## brannerite-type V2MgO6
HSE06 hybrid DFT results
calculated minimum vertical gap between the valence and conduction bands: 4.06 eV

## Bi2TeO4Br2 [Imm2]
r²SCAN+rVV10 results
ρ_calc: 7.73 g cm⁻³
energy of cohesion: 3.56 eV/atom

## Al2TbGe2 [No. 164]
r2SCAN meta-GGA results
ΔHf: -0.5 eV/atom

## TiK2Cl6 [No. 87]
r²SCAN+rVV10 results
ρ_calc: 2.47 g cm⁻³
energy relative to competing phases: -81 meV/atom
energy of cohesion: 3.78 eV/atom
measured: TiK2Cl6 (Fm-3m): density 2.4 g/cm³ (298 K)

## In2CaTe [No. 123]
r²SCAN+rVV10 results
solar absorptance of a flat surface: 34 %
−ε1/ε2 at 633 nm: 0.33
optical reflectivity at a wavelength of 633 nm: 64 %
daylight transmittance at a film thickness of 10 nm: 35 %
reflectance difference between polarizations at 633 nm: 26 points

## spinel Ga2CdO4 [No. 227], start: r²SCAN
GW (G₀W₀@r²SCAN) results
calculated electronic band gap: 3.9 eV
measured: band gap 3.5 eV (powder, diffuse reflectance)

## Tc4Fe2GeSi [R-3m]
GGA-PBE results
cell volume per atom: 13 Å3/atom

## Ga2PdCl6 [No. 225]
r²SCAN+rVV10 results
magnetic moment per atom: 0.0 μB per atom

## IrNi2Nb [No. 59], wavelength: 633, thickness: 10
r2SCAN meta-GGA results
lowest principal plasma energy: 2.43 eV
optical reflectivity at a wavelength of 633 nm: 59 %
−ε1/ε2 at 633 nm: 0.00
CIE 1976 lightness (L*): 82
CIELAB a*: 1
yellowness (b*): -3

## W4CsS8 [No. 2]
r²SCAN+rVV10 results
plasma frequency anisotropy ωp,max/ωp,mid: 6.5

## GaNi [No. 191]
r2SCAN meta-GGA results
electrical resistivity due to phonon scattering at room temperature in the direction of highest conductivity, calculated with r²SCAN: 2.88 μΩ·cm
resistivity anisotropy ρ_max/ρ_min (r2SCAN): 8.87
phonon-limited resistivity at 77 K from the Ziman formula (r2SCAN): 0.99 μΩ·cm
r2SCAN phonon-limited TCR at room temperature: 0.37 % per K
Drude relaxation time at room temperature (r2SCAN): 22.1 fs
ħω_p (r²SCAN): 5.61 eV

## PtTl2Cl6 [No. 225], temperature: 600, doping: 21
scattering in proportion to the density of states in r²SCAN with spin-orbit coupling results
n-type Seebeck coefficient S (n = 10²¹ cm⁻³, T = 600 K, τ⁻¹ ∝ DOS): -32 uV/K
thermoelectric power for 10²¹ holes/cm³ at 600 K assuming a relaxation time inversely proportional to the density of states: 227 uV/K

## KBF4 [No. 63]
r²SCAN, of the electrons alone, at long wavelengths results
refractive index anisotropy (Δn): 0.013
RI: 1.312
measured: KBF4 (Pnma): size of the birefringence 0.001; KBF4 (avogadrite, Pnma): refractive index 1.3 (at 589 nm)

## RuScP [No. 62]
r²SCAN+rVV10 results
cell volume per atom: 15 Å3/atom

## wulfenite (MoPbO4) [No. 88]
rev-vdW-DF2 results
ρ_calc: 6.74 g cm⁻³
measured: density 6.7 g/cm³ (wulfenite)

## Ag5SbSe4Br2 [No. 38]
r²SCAN+rVV10 results
ΔHf: -0.2 eV/atom

## LuSF [Pnma]
r2SCAN meta-GGA results
bulk elastic modulus: 95 GPa

## CaSnO3 [Imma]
r2SCAN meta-GGA results
cell volume per atom: 13 Å3/atom
measured: CaSnO3 (Pm-3m): volume 10.97 Å³/atom (diffraction)

## Ga4Yb [No. 12]
r2SCAN meta-GGA results
ρ_calc: 7.76 g cm⁻³
energy relative to competing phases: -7 meV/atom
energy of cohesion: 3.10 eV/atom
total DOS at the Fermi energy: 0.24 per eV per atom

## rhombohedral BiAgSe2
HSE06 hybrid DFT results
calculated minimum vertical gap between the valence and conduction bands: 1.44 eV
ρ_calc: 7.91 g cm⁻³
energy relative to competing phases: 3 meV/atom
measured: BiAgSe2 (P-3m1): density 7.95 g/cm³ (300 K, X-ray density)

## HAsO2 [No. 4]
the Bethe-Salpeter equation (on r²SCAN's bands) results
Eb^BSE (lowest singlet exciton): 1.145 eV
E(first bright exciton) − E(S1): 0.000 meV
splitting between the lowest singlet and the first non-dark singlet: 0.000 meV
total oscillator strength of the first bright excitonic transition: 3.19 per nm³
lowest bright exciton oscillator strength for optimally polarised light: 9.6 per nm³
exciton singlet–triplet splitting: 822.7 meV

## ordered Ga0.3Al0.7 [No. 119]
r2SCAN meta-GGA results
magnetic moment per atom: 0.0 μB per atom

## cubic GeTe [No. 225]
r2SCAN meta-GGA results
ΔHf: 0.0 eV/atom
measured: GeTe (R3m): formation enthalpy -32.64 kJ/mol (298 K)

## Rb2NO2Cl [No. 38]
DD-r²SCANH with spin-orbit coupling results
smallest vertical gap relative to the band gap Eg, both from DD-r2SCANH: 0.09 eV

## SnLi [No. 10]
r2SCAN meta-GGA results
cell volume per atom: 21 Å3/atom
measured: volume 20.53 Å³/atom (diffraction)

## Pb2OSe [No. 11]
rev-vdW-DF2 results
ΔHf: -0.8 eV/atom

## Sr3Ba2Ge3 [No. 108]
r2SCAN meta-GGA results
ρ_calc: 4.47 g cm⁻³
energy of cohesion: 3.29 eV/atom
total DOS at the Fermi energy: 0.123 per eV per atom

## Ga2OF2 [No. 15]
r²SCAN+rVV10 results
cell volume per atom: 15 Å3/atom

## CaAu4Cd2 [I4/mmm]
r2SCAN meta-GGA results
ΔHf: -0.5 eV/atom

## Sr2P2Se6 [No. 14]
an independent-particle absorption spectrum (r²SCAN, shifted to HSE06's gap) results
optical birefringence at 589 nm: 0.093
real part of the complex refractive index at 589 nm: 2.55
calculated optical absorption edge minus bandgap: 0.18 eV

## CdCuSc [No. 189]
isotropic Eliashberg theory in r²SCAN results
Tc obtained from the isotropic Eliashberg equations with the r²SCAN functional: 0.6 K

## Ga2CoY [No. 63]
GGA-PBEsol results
electron-phonon resistivity at room temperature along the direction of highest conductivity: 37.92 μΩ·cm
ratio of the resistivity along the least conductive direction to that along the most conductive: 1.92
ρph(77 K) from Ziman's resistivity formula: 8.95 μΩ·cm
temperature coefficient of the phonon-limited resistivity at room temperature: 0.36 % per K
Drude transport lifetime τtr at room temperature: 6.9 fs
Drude plasma frequency ωp from PBEsol: 3.71 eV